Within CHGNet 0.3.0 (machine-learned potential), BiMn₂InO₆ (#146) is found to have an incompressibility of 96 GPa.
Within SevenNet-0+D3(BJ) (machine-learned potential), Sn3ZnO4 (Pmm2) (Pmm2 order with 45% unlike pairs) (remark: doubtful: it relaxed to a cell whose proportions differ from the given one's by over 8%) is found to have a ΔE relative to the Pmm2 ordered structure (35% unlike pairs) of 0.001 meV atom⁻¹.
Within MACE-MPA-0 (machine-learned potential), SrAl₂HfO₆ (#44) is found to have a cell volume per atom of 10.6 A^3/atom.
Within GGA-PBE, Ta₃TiSi₄ (#221) is found to have an electronic density of states near the Fermi level (within about 0.2 eV) of 0.607 states/eV per atom.
Within SevenNet-l3i5 (machine-learned potential), ordered Ba₀.₅Ca₀.₅NbO₃ (#123) is found to have a lowest optical-branch frequency at the BZ center (negative for an imaginary mode) of -98.85 1/cm.
rhombohedral perovskite potassium metaniobate was studied in revPBE, where its cell volume per atom equals 13.8 A^3/atom. As measured, KNbO3 (P4mm) has a volume of 12.98 Å³/atom (diffraction).
Ge2SiN4 (Cc) (+1.5% biaxial strain in the (001) plane, other dimensions held) was studied in PET-OMAD-S (machine-learned potential), where its strain energy equals 7.571 meV atom⁻¹ and its ⟨σ∥⟩ (tension positive) equals 7.259 GPa.
Within rev-vdW-DF2, ordered PdSe₁.₅S₀.₅ (#4) (+1% uniaxial strain parallel to [010]) is found to have a cell volume per atom of 20.8 A^3/atom.
Within GGA-PBEsol, InGaAlN₃ (#8) is found to have a lattice parameter along the a axis of 12.11 Å, a cell parameter along the b axis of 3.264 Å, a c lattice constant of 7.785 Å, a volumetric mass density of 5.672 g/cm^3, an average nearest-neighbor distance of 1.943 Å and a lattice parameter β (conventional cell) of 105.3 deg.
Within GGA-PBE, Ta₆AlSb (#200) is found to have an electronic density of states near the Fermi level (within about 0.2 eV) of 1.169 states/eV per atom.
ordered CrW₀.₅Mo₀.₅N₂ (#25) was studied in GGA-PBEsol, where its total magnetic moment per atom equals 0.20 μB/atom.
Within MACE-MPA-0 (machine-learned potential), ordered Mg₀.₅Cd₀.₅S (#160) (+1.5% equibiaxial strain in (101̄0)) is found to have a cell volume per atom of 25.1 A^3/atom.
ordered Na₀.₅Li₀.₅NbO₃ (#146) was studied in GGA-PBE, where its CBM effective mass equals 1.52 m0.
ordered InP₀.₃₇₅As₀.₆₂₅ (#6) (ordered, space group Pm, 42% unlike pairs) was studied in GGA-PBEsol, where its ΔE relative to the Amm2 ordered structure (42% unlike pairs) equals 0.079 meV atom⁻¹.
Ta₃SbS₁₀ (#99) was studied in GGA-PBEsol, where its electronic density of states near the Fermi level (within about 0.4 eV) equals 0.292 states/eV per atom.
Mn₂CoNiSb₂ (#160) was studied in MACE-MPA-0 (machine-learned potential), where its incompressibility equals 109 GPa.
WCoGe₂Si₂ (#123) was studied in MACE-MPA-0 (machine-learned potential), where its enthalpy of formation equals -0.02 eV per atom.
CuAlO₂ (copper aluminum dioxide) (#99) was studied in LAK, where its electronic density of states near the Fermi level (within about 0.2 eV) equals 0.195 states/eV per atom and its Fermi velocity averaged over the Fermi surface equals 1.648 10⁵ m/s.
Within r²SCAN, AgLiO (#123) is found to have an electronic density of states near the Fermi level (within about 0.2 eV) of 0.070 states/eV per atom.
Pt3Ni5Si4 (P3m1) was studied in rSCAN, where its electronic density of states near the Fermi level (within about 0.4 eV) equals 0.391 states/eV per atom.
Within r²SCAN, wurtzite indium mononitride (#186) (-3% equibiaxial strain in (101̄0)) is found to have a c lattice constant of 5.555 Å, a volumetric mass density of 7.071 g/cm^3, an average nearest-neighbor distance of 2.142 Å, a shortest In nearest-neighbour distance of 2.142 Å, a maximum first-shell In–neighbour separation r_max of 2.149 Å and a perpendicular strain ε⊥ along the (101̄0) normal of 2.805 %. In the lab, unstrained InN (hexagonal, P63mc) shows a density of 6.88 g/cm³ (298 K). In the lab, unstrained InN (wurtzite, P63mc) shows a = 3.54, c = 5.71 Å.
Within GFN1-xTB (tight binding), TiVN₂ (#25) (+2% equibiaxial strain in (010)) is found to have a strain energy of 8.331 meV atom⁻¹ and a ⟨σ∥⟩ (tension positive) of 7.085 GPa.
Within r²SCAN, LiAgH₃ (#161) is found to have an electronic density of states near the Fermi level (within about 0.2 eV) of 0.108 states/eV per atom.
tiemannite (mercury(II) selenide) ((111) plane strained biaxially by +2.4%, remaining dimensions unchanged) was studied in GGA-PBE, where its strain energy equals 10.25 meV atom⁻¹ and its ⟨σ∥⟩ (tension positive) equals 2.115 GPa.